Within vdW-DF-cx, trigonal In2Cd2O5 [P-3m1] is found to have a calculated smallest direct gap of 0.586 eV.
In experiments on bulk Bi2Se2Te (alloy, R-3m), the band gap is 0.25 eV (ARPES at 10-80 K). Within PBEsol+D3, an ultrathin sheet of skippenite (Bi2Se2Te) (N = 3 layers) is found to have a calculated smallest direct gap of 0.564 eV.
Within PBE0@PBE, a thin (110)-oriented layer of ordered Mg0.5Zn0.5O (around 8 Å thick, {100} surface in the parent cubic setting, substitutional Ge on the outermost Zn sites) is found to have a calculated smallest direct gap of 5.052 eV.
Within HSE06@PBE, rhombohedral ordered CsBr0.5Cl0.5 [R-3m] is found to have a calculated smallest direct gap of 5.780 eV.
Experiment gives BP (F-43m) a smallest direct gap of 4.25 eV (film, photo- and electroreflectance). The (110) surface plane of zinc blende boron phosphide [F-43m] (6.4-Å-thick slab) was studied in HSE06@PBE, where its calculated smallest direct gap equals 2.344 eV.
Within HSE06@PBE, the (100) surface of orthorhombic ZnSiN2 [Pna21] (7.9 Å film) is found to have a calculated smallest direct gap of 3.447 eV.
As measured, bulk Sn (Fd-3m) has a band gap of 0 eV (at an unstated temperature). The (0001) surface plane of hexagonal diamond tin [P63/mmc] (film thickness: 7.6 Å, termination: H) was studied in GGA-PBEsol, where its calculated smallest direct gap equals 0.154 eV.
Measurements on InSe (rhombohedral, R3m) find a smallest direct gap of 1.35 eV. Within HSE06@PBE, monoclinic indium monoselenide is found to have a calculated smallest direct gap of 1.568 eV.
The (11-20) surface of KSn2AsBr2 [P-6m2] (4.2 Å film) was studied in HSE06 hybrid DFT, where its calculated smallest direct gap equals 1.992 eV.
Within HSE06@PBE, a sheet of WMo3SSe7 [Cm] (1 layer) is found to have a calculated smallest direct gap of 2.048 eV.
The (11-20) surface plane of rhombohedral Al2CS [R3m] (8.6-Å-thick slab) was studied in HSE06 hybrid DFT, where its calculated smallest direct gap equals 1.549 eV.
Within HSE06@PBE, the (11-20) surface plane of trigonal ordered Cd0.5Zn0.5S [P3m1] (3.9-Å-thick slab) is found to have a calculated smallest direct gap of 3.735 eV.
Within HSE06 hybrid DFT, the (100) surface plane of orthorhombic Mg6SiGe2 [Immm] (4.5-Å-thick slab) is found to have a calculated smallest direct gap of 0.837 eV.
As measured, bulk Si (phase not stated) has a smallest direct gap of 3.4 eV (4 K). The (110) surface plane of monoclinic silicon (Si) [C2/m] (film thickness: 10.2 Å, termination: H) was studied in HSE06@PBE, where its calculated smallest direct gap equals 2.363 eV.
In the lab, bulk InN (P63mc) shows a band gap of 0.7 eV (300 K, direct). Within B3LYP, the (11-20) surface plane of indium nitride (InN) (3.6-Å-thick slab) is found to have a calculated smallest direct gap of 2.400 eV.
In experiments on bulk PbTe (rocksalt, Fm-3m), the smallest direct gap is 0.32 eV (300 K). The (001) surface of rock-salt PbTe [Fm-3m] (19.3 Å film) was studied in HSE06 hybrid DFT, where its calculated smallest direct gap equals 1.413 eV.